[HSE06 with 12% exact exchange] monoclinic GaO6SbSr2 in C2/m, share: 12: HSE06 gap at a Fock exchange fraction of 12% = 2.44 eV [experimental value: GaO6SbSr2 (B-site ordered tetragonal double perovskite, I4/m): band gap 3.83 eV (powder, 300 K, diffuse reflectance)]